a P63/mmc Co(0001)/F-43m AlSb(100) Schottky contact, fit 4 was studied in r2SCAN+rVV10 with HSE06 band edges (remark: this method failed a lab check: a barrier's change between two metals on one substrate), where its n-SBH equals 1.17 eV and its p-SBH equals 0.381 eV. Within r2SCAN+rVV10 with HSE06 band edges, Ia-3 Y2O3(110) deposited on P42/nmc HfO2(100) is found to have a band offset VBM(Y2O3) − VBM(HfO2) of -0.225 eV and a band offset CBM(Y2O3) − CBM(HfO2) of -0.851 eV. Within G₀W₀@r2SCAN, KTaO3 (space group R-3) (start: r²SCAN) is found to have a smallest direct quasiparticle gap from G0W0 on top of r2SCAN of 7.18 eV and a difference between the direct and fundamental band gaps (G0W0 from r2SCAN) of 0.14 eV. In experiments on KTaO3 (Pm-3m), the smallest direct gap is 4.15 eV (295 K, spectroscopic ellipsometry). Within r2SCAN, Na3CuTa2Sb2O12 (space group P42/n) is found to have an epitaxial strain on silicon (001) at the optimal symmetry-conserving lattice match of 0.2 %, a MCIA on the silicon (001) substrate for mismatch up to 2% of 59 Å², a misfit strain for the best simple symmetry-preserving match to Si(001) of 0.2 % and a strain ε at the optimal simple lattice match with Si(001) of 0.2 %. Nb2BS MAX phase was studied in r2SCAN, where its magnetic moment equals 0.00 μ_B/atom. Nb(110) on HfO2(001) (tetragonal zirconia structure) was studied in r2SCAN+rVV10 with HSE06 band edges, where its n-SBH equals 1.68 eV. TiN(001) on Al2O3(0001) (corundum structure) was studied in r2SCAN+rVV10 with HSE06 band edges, where its n-SBH equals 3.03 eV. Within r2SCAN, hafnium monoboride (space group Cmcm) is found to have a magnetic moment of 0.00 μ_B/atom. Pnma CsPbBr3(010) with a Fm-3m Al(110) overlayer was studied in r2SCAN+rVV10 (remark: this method failed a lab check: work of separation), where its interfacial work of separation equals 0.501 J/m2. Within r2SCAN+rVV10, Fm-3m Na2S(111) on R-3 MnTiO3(0001) is found to have an interfacial work of separation of 1.02 J/m2, a d_min (film–substrate) of 2.19 Å and an interface dipole of -1.40 eV. Fm-3m SrS(100) with a Pm-3m MgAg(110) overlayer was studied in r2SCAN+rVV10, where its d_min (film–substrate) equals 2.77 Å and its interface dipole equals 1.60 eV. P6422 TaSi2(10-11) on R-3c GaF3(11-20), fit 3 was studied in r2SCAN+rVV10, where its d_min (film–substrate) equals 1.70 Å and its interface dipole equals -2.68 eV. Fd-3m Si(111) deposited on P63mc ZnO(0001)A, fit 2 was studied in r2SCAN+rVV10 with HSE06 band edges, where its band offset VBM(Si) − VBM(ZnO) equals 1.10 eV and its band offset CBM(Si) − CBM(ZnO) equals -0.304 eV. Experiment gives the interface of ZnO with Si a valence band offset of 3.37 eV (Si's edge is the higher, film, B-doped hydrogenated microcrystalline Si on Al-doped ZnO, corrected for band bending, hard X-ray photoelectron spectroscopy). Within r2SCAN+rVV10, P63mc ZnO(10-10) with a Fm-3m Al(100) overlayer is found to have a d_min (film–substrate) of 1.82 Å and an interface dipole of -0.140 eV. P-4m2 AlGaAs2(100) [zincblende (110)] on P4mm BaTiO3(110) was studied in r2SCAN+rVV10, where its interfacial work of separation equals 1.69 J/m2, its d_min (film–substrate) equals 1.80 Å and its interface dipole equals 1.75 eV. Fm-3m NaBr(100) deposited on P-3m1 Ba5Nb4O15(0001) was studied in r2SCAN+rVV10 with HSE06 band edges, where its band offset VBM(NaBr) − VBM(Ba5Nb4O15) equals 0.368 eV and its band offset CBM(NaBr) − CBM(Ba5Nb4O15) equals 1.60 eV. Cmcm InVO4(001) with a C2/m ZnV2O6(001) overlayer was studied in r2SCAN+rVV10, where its interfacial work of separation equals 1.03 J/m2, its d_min (film–substrate) equals 1.91 Å and its interface dipole equals 0.153 eV. Within r2SCAN+rVV10, PtO2 on WSeS is found to have a binding energy between the layers of 17.7 meV/Å², an interfacial distance of 2.98 Å and an interface dipole of 0.0916 eV. Within HSE06, In3ClF2 (space group P21/m) is found to have an assured HSE06 hole DOS effective mass of 0.48 mₑ. Within r2SCAN+rVV10, Fm-3m CoSi2(111) on Pnma Ca2Si(100) (remark: this method failed a lab check: work of separation) is found to have an interfacial work of separation of 1.56 J/m2. Within r2SCAN+rVV10 with HSE06 band edges, Fm-3m NaCl(100) on F-43m InAs(100) is found to have a band offset VBM(NaCl) − VBM(InAs) of -3.25 eV and a band offset CBM(NaCl) − CBM(InAs) of 3.14 eV. Within r2SCAN, Ti6SnN3 (space group Cmc21) is found to have a bulk elastic modulus of 180 GPa. Within r2SCAN, Li/InP(001) is found to have an interfacial energy γ of -2.44 J/m2. Within r2SCAN+rVV10, F-43m ZnTe(100) with a Fm-3m MgO(100) overlayer, fit 2 is found to have an interfacial work of separation of 0.660 J/m2, a d_min (film–substrate) of 2.03 Å and an interface dipole of -1.49 eV.